| crystal | symmetry | system | method | remark | result | experiment |
|---|---|---|---|---|---|---|
| Ca1 Mn2 O3 | P2<sub>1</sub>/m | - | PBE+U | - | lattice constant a 3.174 Å; lattice constant b 9.287 Å; lattice constant c 5.916 Å; β of the conventional cell 90.60 ° | - |
| N3 Nb2 Zr2 | I4/mmm | +3.6% uniaxial deformation along [110], cell otherwise fixed | LDA (VWN) | - | density of states within about 0.2 eV of the Fermi level 0.481 states/eV per atom | - |
| CuFeSe2 | P-42m | - | PBEsol | not the ground state | net magnetic moment 0.6 μB per atom | - |
| LiH4CoO4 | P-1 | - | rVV10 | - | formation energy -1.3 eV per atom | - |
| cubic BaF<sub>2</sub> | - | - | PBE | without LO-TO splitting | highest zone-center phonon frequency 230 cm⁻¹ | highest zone-centre phonon = 240.9 cm⁻¹ (fluorite, single crystal, 300 K, Raman spectroscopy) |
| Li1 O2 Y1 | I4<sub>1</sub>/amd | constrained to the LiInO<sub>2</sub> lattice | PBEsol | doubtful | hole mass (harmonic mean over directions) 0.749 m_e | - |
| RuGe | Pm-3m | - | PET-OMat-S (machine-learned potential) | without LO-TO splitting | highest zone-center phonon frequency 157 cm⁻¹ | - |
| ordered Sc<sub>0.6</sub>In<sub>0.2</sub>Al<sub>0.2</sub>N | I4mm | (110) in-plane biaxial strain of +3%, no out-of-plane cell relaxation | PBEsol | - | mean electron effective mass 0.26 electron masses | - |
| InGaAl4As6 | C222 | - | PBEsol | - | volume 24 Å³ per atom | - |
| Co2 Fe5 Ni2 Pt1 | P4mm | - | r²SCAN | - | density of states within about 0.2 eV of the Fermi level 0.660 states/eV per atom; spin polarisation near the Fermi level -58.99 %; largest spin moment on one atom 3.203 μB | - |
| Cd1 Li2 Pb1 | Fm-3m | - | PBEsol | - | density of states within about 0.2 eV of the Fermi level 0.325 states/eV per atom; mean Fermi velocity 10.71 10⁵ m/s; shear modulus (Hill average) 18.53 GPa; Young's modulus (Hill average) 47.66 GPa; elastic constant C11 46.33 GPa; elastic constant C12 32.46 GPa | - |
| In4Se3S | P3m1 | P3m1 order with 17% unlike pairs | PET-OMat-S+D3(BJ) (machine-learned potential) | - | volume 29 Å³ per atom | - |
| F4 Na1 Sb1 | R-3m | - | LDA | - | formation energy -2.6 eV per atom | - |
| Mo1 O9 W2 | Cmmm | biaxially strained by +2% in the (010) plane | HSE06@PBE | - | theoretical band gap 1.8 eV | - |
| ordered PtGe<sub>0.5</sub>Si<sub>0.5</sub> | Pmn2<sub>1</sub> | - | PET-OMat-S (machine-learned potential) | - | volume 16 Å³ per atom | - |
| Cl2 O2 W1 | Pmc2<sub>1</sub> | [100] axis strained uniaxially by -1% | PBEsol | doubtful | hole mass (harmonic mean over directions) 1.696 m_e | - |